Calculations on tetragonal Pd2PtIn [P4/mmm, tetragonal] with PET-OMAD-S (machine-learned potential) yield a G_VRH of 52.73 GPa, a VRH Young's modulus of 143.1 GPa, a C11 of 208.0 GPa, a C12 of 150.4 GPa, a C13 of 142.8 GPa and a C33 of 209.2 GPa. With PET-OMat-S (machine-learned potential), we obtain for YPd3Al2 [P6/mmm] a G_VRH of 53.07 GPa, a VRH Young's modulus of 138.2 GPa, a C11 of 182.9 GPa, a C12 of 70.17 GPa, a C13 of 84.78 GPa and a C33 of 209.0 GPa. Calculations on monoclinic BiMg4SbN6 [Cm, monoclinic] with DFT (PBEsol) yield a G_VRH of 53.90 GPa, a VRH Young's modulus of 139.5 GPa, a highest phonon frequency at q = 0 for the cell used in the calculation of 700.5 1/cm, an energy relative to the composition-weighted average of Mg2SbN3 and Mg2BiN3 in their Cmc21 forms of 2.066 meV per atom, a VRH Poisson's ratio of 0.294 and a speed of sound (longitudinal, polycrystalline) of 6.040 km s⁻¹. Calculations on trigonal Ni2LaBaAs2 [P-3m1, trigonal] with PET-OMat-S (machine-learned potential) yield a G_VRH of 30.43 GPa, a VRH Young's modulus of 80.24 GPa, a C11 of 122.1 GPa, a C12 of 63.57 GPa, a C13 of 47.96 GPa and a C33 of 104.9 GPa. Calculations on trigonal Ta2K3SbO9 [P-3m1, trigonal] with MACE-MPA-0 (machine-learned potential) yield a G_VRH of 111.9 GPa, a VRH Young's modulus of 273.2 GPa, a C11 of 305.1 GPa, a C12 of 82.72 GPa, a C13 of 99.33 GPa and a C33 of 292.4 GPa. Calculations on orthorhombic GaZnLa [Ima2, orthorhombic] with MACE-MPA-0 (machine-learned potential) yield a G_VRH of 30.73 GPa, a VRH Young's modulus of 77.12 GPa, a VRH Poisson's ratio of 0.255, a speed of sound (longitudinal, polycrystalline) of 3.746 km s⁻¹, a speed of sound (shear waves, polycrystal) of 2.149 km s⁻¹ and a Debye characteristic temperature from elastic data of 250.7 K. With PET-OMat-S (machine-learned potential), we obtain for NbAl2Mn3 [P4/mmm] a G_VRH of 70.52 GPa, a VRH Young's modulus of 182.7 GPa, a C11 of 202.5 GPa, a C12 of 121.1 GPa, a C13 of 111.0 GPa and a C33 of 251.7 GPa. With DFT (LDA), we obtain for cubic BiSnCu [F-43m, cubic] a G_VRH of 13.36 GPa, a VRH Young's modulus of 37.85 GPa, a C11 of 132.3 GPa, a C12 of 47.26 GPa, a C44 of 4.50 GPa and a VRH Poisson's ratio of 0.417. Calculations on W [Pm-3n] with PET-OMAD-S (machine-learned potential) yield a G_VRH of 133.4 GPa, a VRH Young's modulus of 349.4 GPa, a C11 of 555.7 GPa, a C12 of 180.2 GPa, a C44 of 105.8 GPa and a VRH Poisson's ratio of 0.309. When W (Im-3m) is measured, the shear modulus is 160.2 GPa (295 K, Voigt-Reuss-Hill average of ultrasonic elastic constants). When W (bcc, Im-3m) is measured, the Young's modulus is 410 GPa. When W (cubic, Im-3m) is measured, the Poisson's ratio is 0.2799 (298 K). With DFT (PBEsol), we obtain for orthorhombic In3PAsSb [C222, orthorhombic] a G_VRH of 25.14 GPa, a VRH Young's modulus of 65.20 GPa, a VRH Poisson's ratio of 0.296, an empirical-model Hv of 3.796 GPa, a speed of sound (longitudinal, polycrystalline) of 4.006 km s⁻¹ and a speed of sound (shear waves, polycrystal) of 2.154 km s⁻¹. With PET-OMat-S (machine-learned potential), we obtain for orthorhombic MoHf3C4 [Pmmm, orthorhombic] a G_VRH of 179.7 GPa, a VRH Young's modulus of 436.7 GPa, a VRH Poisson's ratio of 0.215, a speed of sound (longitudinal, polycrystalline) of 6.463 km s⁻¹, a speed of sound (shear waves, polycrystal) of 3.894 km s⁻¹ and a Debye characteristic temperature from elastic data of 561.6 K. Calculations on tetragonal Mg2GeSe4 [I-42m, tetragonal] with PET-OMat-S (machine-learned potential) yield a G_VRH of 11.45 GPa, a VRH Young's modulus of 29.99 GPa, a C11 of 40.35 GPa, a C12 of 15.89 GPa, a C13 of 23.35 GPa and a C33 of 30.82 GPa. With MACE-MPA-0 (machine-learned potential), we obtain for tetragonal Ga2Ir2Sc [I4/mmm, tetragonal] a G_VRH of 38.66 GPa, a VRH Young's modulus of 106.3 GPa, a C11 of 173.7 GPa, a C12 of 118.6 GPa, a C13 of 119.3 GPa and a C33 of 213.6 GPa. With DFT (PBEsol), we obtain for rhombohedral CrGeF6 [R-3, rhombohedral] a G_VRH of 15.82 GPa, a VRH Young's modulus of 37.17 GPa, a largest local magnetic moment (spin contribution) of 3.193 Bohr magnetons, a VRH Poisson's ratio of 0.175, a speed of sound (longitudinal, polycrystalline) of 3.307 km s⁻¹ and a speed of sound (shear waves, polycrystal) of 2.076 km s⁻¹. Calculations on cubic TlRhNbLi [F-43m, cubic] with PET-MAD-S 1.6+D3(BJ) (machine-learned potential) yield a G_VRH of 37.87 GPa, a VRH Young's modulus of 104.4 GPa, a C11 of 165.4 GPa, a C12 of 131.0 GPa, a C44 of 63.75 GPa and a VRH Poisson's ratio of 0.378. Calculations on hexagonal ZrMgSe2 [P63/mmc, hexagonal] with SevenNet-l3i5 (machine-learned potential) yield a G_VRH of 37.41 GPa, a VRH Young's modulus of 97.32 GPa, a C11 of 126.0 GPa, a C12 of 59.77 GPa, a C13 of 51.95 GPa and a C33 of 154.2 GPa.